First-principles data

Zn2Si2As3P (C2) | HSE06 | calculated band gap 1.84 eV
BiMg2Sr4P3 (No. 8) | PBEsol | formation energy from the elements -0.97 eV per atom
(110)-oriented Zn2La3 surface (No. 139), 7.9 Å thick layer | PET-MAD-S 1.6 (machine-learned potential) | surface energy σ 0.79 J/m²
W (Pm-3n), Ag substituting for W (14-fold site), 12.5% Ag | OFR2 | DOS near EF (about ±0.4 eV) 0.682 states/eV per atom
Mo2La2O7 (No. 141), Se-for-O substitution (SeO) (next to 2 Mo), substitution level 1/28 | r2SCAN | DOS near EF (about ±0.4 eV) 0.233 states/eV per atom | spin polarisation of the electronic states near the Fermi level 99.85 % | total spin moment ms of the cell 16 μ_B | largest local spin magnetic moment μ_spin 1.425 μ_B
PbSn3Se2Te2 (No. 42) | r2SCAN | average distance from Sn to its 6 nearest neighbors 3.164 angstrom
AlSc6N7 (No. 12), neutral N monovacancy (VN) (site 3 of 4), supercell size: 42 atoms | r2SCAN | average outward movement of the atoms coordinating the defect site 0.081 angstrom | max. displacement of host atoms 0.090 angstrom
Ni4Co3Fe2 (No. 12) | r2SCAN+rVV10 | DOS near EF (about ±0.2 eV) 0.656 states/eV per atom | spin polarisation of the electronic states near the Fermi level -59.30 % | largest local spin magnetic moment μ_spin 3.027 μ_B
TaPdNiTe3, neutral Pd-on-Ni antisite in a sheet, 36-atom cell, from the pure elements | HSE06 (remark: doubtful: it includes the strain energy of another functional's geometry) | formation energy E_f 0.04 eV
zinc blende AlAs | LDA | calculated max. energy gap near EF 1.563 eV | calculated energy gap between occupied and unoccupied states 1.563 eV [observed: band gap 2.16 eV]
AgCeGe, (11-20) slab, ca. 9 Å thick | PBEsol (remark: doubtful) | total magnetic moment per atom 0.33 μB/atom
CrAg2O2 (No. 164), neutral Cr monovacancy (VCr), supercell size: 35 atoms | HSE06 | DOS near EF (about ±0.4 eV) 0.125 states/eV per atom | spin polarisation of the electronic states near the Fermi level 60.06 % | total spin moment ms of the cell 13.41 μ_B | largest local spin magnetic moment μ_spin 2.133 μ_B